GGA-PBE run on SiGe [Imm2], (001) biaxial strain, ε = +2% (remark: without LO-TO splitting) finished: ω_max(Γ) = 446 cm-1 [lab value: Si0.5Ge0.5 (diamond-type random alloy, Fd-3m): highest zone-centre phonon = 490 cm⁻¹ (film, 300 K, Raman scattering)]
GGA-PBE run on intermetallic Ni₄Hg₃Sn₃ [P2/m], (001) biaxial strain, ε = +1.5% finished: longest center-to-vertex distance in the Ni coordination polyhedron = 3.030 angstrom, ε⊥ (normal to the (001) plane) = -1.606 %
PET-OMat-S (machine-learned potential) run on Cs₂PdC₂ (cesium palladium carbide) [P3̄m1], at p = 2 GPa (remark: without LO-TO splitting) finished: ω_max(Γ) = 1855 cm-1 [lab value: Cs2PdC2 (P-3m1) at ambient pressure: highest zone-centre phonon = 1841 cm⁻¹ (powder, Raman)]
GGA-PBE run on WGe₂O₆ [C222] finished: density = 3.805 g/cm³, average nearest-neighbour interatomic distance = 1.797 angstrom, lattice constant a = 5.698 angstrom, unit-cell edge length b = 11.83 angstrom, c lattice constant = 5.504 angstrom, mean W-site bond distance (CN = 4) = 1.804 angstrom